DFT results

* cubic GaHf4O8 (F-43m): HSE06 volume 15.1 Å³/atom
* orthorhombic ordered Zr5Cu2In0.5Ga0.5 (Cmmm), at 15 GPa: r2SCAN lattice constant a 5.900 Å, lattice constant b 15.86 Å, lattice constant c 5.900 Å, density 8.129 g/cm³, mean distance to the nearest neighbour 2.794 Å, shortest distance from Ga to its first shell of neighbours 2.950 Å
* rhombohedral YCaSe2 (R-3m): HSE06 density of states within about 0.2 eV of the Fermi level 0.304 states/eV per atom, mean Fermi velocity 7.493 10⁵ m/s
* tetragonal ordered Mg0.4Hg0.6Te (I-4m2): PBEsol elastic constant C33 47.14 GPa, elastic constant C44 17.39 GPa, Poisson's ratio (Hill average) 0.353, longitudinal speed of sound in a polycrystal 2.996 km/s, transverse speed of sound in a polycrystal 1.429 km/s, elastic Debye temperature 147.5 K
* Sr2Ca2AsBiO (I4mm), +3% biaxial strain in the (110) plane: PET-OMat-S+D3(BJ) (machine-learned potential) volume 27.5 Å³/atom
* monoclinic AuSbSe (C2/m), at 6 GPa: PBEsol volume 22.2 Å³/atom
* rhombohedral Cr6V7 (R-3m): r2SCAN computed band gap 0.00 eV
* trigonal Pt3SSe5 (P31m), +1.5% uniaxial strain along [11-20]: LDA (remark: doubtful: it relaxed to a cell whose proportions differ from the given one's by over 8%) energy relative to the unstrained cell 1.930 meV/atom, uniaxial stress, positive in tension 2.286 GPa
* cubic PtBaGe (P213), -1% biaxial strain in the (001) plane: r2SCAN volume 25.9 Å³/atom; vs experiment: unstrained PtBaGe (P213): volume 25.59 Å³/atom (diffraction)
* rhombohedral ZnSnPb3Te5 (R3m): r2SCAN (remark: doubtful: it includes the strain energy of another functional's geometry) formation energy -0.37 eV/atom
* O3-RhNaO2 (R-3m): LAK (remark: doubtful: it includes the strain energy of another functional's geometry) formation energy -1.53 eV/atom
* CTe2 (P63/mmc): rVV10 volume 22.1 Å³/atom
* tetragonal Sn3MgO4 (I4mm): r2SCAN+rVV10 (remark: doubtful: it includes the strain energy of another functional's geometry) formation energy -1.74 eV/atom
* cubic MnKCl3, at 4 GPa: r2SCAN net magnetic moment 0.00 μB/atom
* NbCu2 (I4/mmm): MACE-MPA-0 (machine-learned potential) lowest optical phonon at the zone centre (negative if imaginary) 132.1 cm⁻¹
* UPt5Al2 (I4/mmm): LDA formation energy -0.80 eV/atom
* laitakarite (Bi4Se3) (R-3m), -1.2% uniaxial strain along [11-20]: r2SCAN+D3(BJ) computed band gap 0.00 eV
* Ca3Ta2O3S4 (P63): SevenNet-0 (machine-learned potential) elastic constant C44 21.70 GPa, Poisson's ratio (Hill average) 0.330, longitudinal speed of sound in a polycrystal 4.099 km/s, transverse speed of sound in a polycrystal 2.063 km/s, elastic Debye temperature 257.9 K
* Cs2PdTeO6 (P-3m1): r2SCAN-L mean electron effective mass 4.40 m_e
* tetragonal Sn2Al4IrCe (P4/mmm): r2SCAN formation energy -0.55 eV/atom
* orthorhombic ordered ZnS0.25Se0.75 (Amm2): Stillinger-Weber (force field) volume 22.1 Å³/atom
* TiWRu2Si4 (P2/m): r2SCAN mean distance from the Ru site to its 6 nearest neighbours 2.469 Å
* tetragonal ZnPt5Fe2 (I4/mmm), spins ferromagnetic: HSE12 net magnetic moment 1.09 μB/atom
* cubic RuIrMnTi (P-43m): HSE03 computed band gap 0.00 eV